Simulation summary

formula & symmetry & system & functional & remark & result & observed \\
\hline
scotlandite (lead(II) sulfite) & - & - & r2SCAN meta-GGA & - & lattice constant a 4.506 Å; cell length b 5.341 Å; lattice parameter c 6.352 Å; calculated density 6.490 g cm⁻³; mean NN distance 1.742 Å; conventional-cell β 105.9 degrees & a = 4.542, b = 5.333, c = 6.413 Å (single crystal, X-ray diffraction, on the paper's own axes), density = 6.44 g/cm³ (scotlandite, monoclinic, calculated from X-ray cell) \\
ScAlO3 (scandium aluminate) & R3c & Ga replacing Al (GaAl), 1 in 8 & DFT-LDA & - & lattice constant a 5.044 Å; lattice parameter c 13.09 Å; mean distance between the dopant and its 6 nearest neighbours 1.968 Å; atomic volume change ΔΩ/Ω0 1.193 % & - \\
δ-zinc dichloride & - & - & DFT (PBEsol) & - & lattice constant a 6.381 Å; cell length b 7.813 Å; lattice parameter c 6.102 Å; calculated density 2.975 g cm⁻³; mean NN distance 2.264 Å; shortest interatomic distance 2.263 Å & a = 6.443, b = 7.693, c = 6.125 Å (X-ray diffraction, on the paper's own axes), density = 2.98 g/cm³ (δ, calculated from lattice parameters) \\
HfSnS3Se & P3m1 & As replacing S (AsS) (site 2 of 3), 1 in 12 & PBE+D3(BJ) & - & lattice constant a 3.681 Å; lattice parameter c 11.49 Å; mean distance between the dopant and its 3 nearest neighbours 2.685 Å; atomic volume change ΔΩ/Ω0 -1.658 % & - \\
AlCu & P4/mmm & - & DFT (PBEsol) & - & lattice constant a 2.785 Å; lattice parameter c 3.348 Å; calculated density 5.789 g cm⁻³; mean NN distance 2.585 Å; shortest interatomic distance 2.585 Å & AlCu (η, C2/m): density = 5.31 g/cm³ \\
Ti2Si3Ge & C2 & - & DFT (PBE) & - & lattice constant a 4.869 Å; cell length b 8.360 Å; lattice parameter c 4.956 Å; calculated density 4.772 g cm⁻³; mean NN distance 2.569 Å; conventional-cell β 119.4 degrees & - \\
D03 triiron silicide & - & - & DFT-LDA & - & lattice constant a 5.470 Å & a = 5.653 Å \\
NiAs2O6 & P-31m & - & DFT (PBE) & - & lattice constant a 4.851 Å; lattice parameter c 4.482 Å & a = 4.758, c = 4.435 Å (neutron powder diffraction) \\
PbClI & Pnma & S replacing Cl (SCl), 1 in 8 & DFT (PBE) & - & lattice constant a 8.852 Å; cell length b 4.442 Å; lattice parameter c 10.67 Å; mean distance between the dopant and its 3 nearest neighbours 2.823 Å; atomic volume change ΔΩ/Ω0 -3.069 % & - \\
MnFeCo5Ni & P4/mmm & - & DFT (PBEsol) & - & lattice constant a 3.473 Å; lattice parameter c 6.883 Å; calculated density 9.284 g cm⁻³; mean NN distance 2.437 Å; mean bond length at the Ni site for 12-fold coordination 2.458 Å & - \\
Cd5S2SeTe2 & Cm & - & r2SCAN meta-GGA & - & lattice constant a 7.590 Å; cell length b 4.382 Å; lattice parameter c 18.11 Å & - \\
Sn3SeTe2 & P-3m1 & - & DFT (PBEsol) & - & lattice constant a 4.365 Å; lattice parameter c 10.69 Å & - \\
Sr2Co2O5 & P4/mmm & N replacing O (NO) (site 2 of 2), 10% N & DFT (PBEsol) & - & lattice constant a 5.425 Å; lattice parameter c 3.660 Å; mean distance between the dopant and its 2 nearest neighbours 1.761 Å; atomic volume change ΔΩ/Ω0 0.225 % & - \\
LiCoF4 & P21/c & - & DFT (PBE) & not the ground state & lattice constant a 5.505 Å; cell length b 4.776 Å; lattice parameter c 5.617 Å; calculated density 3.503 g cm⁻³; mean NN distance 1.924 Å; conventional-cell β 114.4 degrees & a = 5.435, b = 4.653, c = 5.539 Å (170 K, neutron powder diffraction, on the paper's own axes) \\
HfGeO4 (hafnium germanate) & Cmmm & - & DFT (PBEsol) & - & lattice constant a 6.499 Å; cell length b 6.627 Å; lattice parameter c 3.043 Å; calculated density 7.984 g cm⁻³; mean NN distance 1.937 Å; shortest interatomic distance 1.891 Å & - \\
rock-salt europium(II) oxide & - & - & DFT (PBE) & - & lattice constant a 5.057 Å; calculated density 8.628 g cm⁻³; mean NN distance 2.528 Å; shortest interatomic distance 2.528 Å & a = 5.144 Å (298.15 K), density = 8.25 g/cm³ (halite, calculated from molar volume) \\
BiSbSeTe2 & P2/m & - & r²SCAN+D3(BJ) & - & lattice constant a 7.368 Å; cell length b 4.244 Å; lattice parameter c 10.57 Å; calculated density 6.864 g cm⁻³; mean NN distance 2.999 Å; conventional-cell β 103.3 degrees & - \\
In3Ga2AlSb6 & P1 & Hg replacing In (HgIn) (site 1 of 3), 1 in 6 & DFT (PBEsol) & - & lattice constant a 4.449 Å; cell length b 7.719 Å; lattice parameter c 11.87 Å; mean distance between the dopant and its 4 nearest neighbours 2.766 Å; atomic volume change ΔΩ/Ω0 -0.701 % & - \\
KYS2 & R-3m & - & r2SCAN meta-GGA & - & lattice constant a 4.043 Å; lattice parameter c 21.95 Å & a = 4.022, c = 21.856 Å (NaFeO2 type) \\
NbWSe3S & Cm & - & PBE+D3(BJ) & - & lattice constant a 11.52 Å; cell length b 6.634 Å; lattice parameter c 7.231 Å; calculated density 7.707 g cm⁻³; mean NN distance 2.489 Å; conventional-cell β 121.6 degrees & - \\
Be3Ti & R-3m & - & DFT (PBEsol) & - & lattice constant a 4.444 Å; lattice parameter c 21.10 Å & a = 4.49, c = 21.32 Å (NbBe3 type) \\
GeSi3 & Cm & - & DFT (PBE) & - & lattice constant a 10.89 Å; cell length b 3.911 Å; lattice parameter c 12.91 Å & - \\
Ge5SiN8 & I-4 & O replacing N (ON) (next to 2 Ge and 1 Si), 12.5% O & r2SCAN meta-GGA & - & lattice constant a 6.942 Å; lattice parameter c 6.601 Å; mean distance between the dopant and its 3 nearest neighbours 1.946 Å; atomic volume change ΔΩ/Ω0 3.330 % & - \\
InGaAlN3 & P3m1 & - & DFT (PBE) & - & lattice constant a 3.294 Å; lattice parameter c 8.146 Å; calculated density 5.502 g cm⁻³; mean NN distance 1.958 Å; shortest interatomic distance 1.894 Å & - \\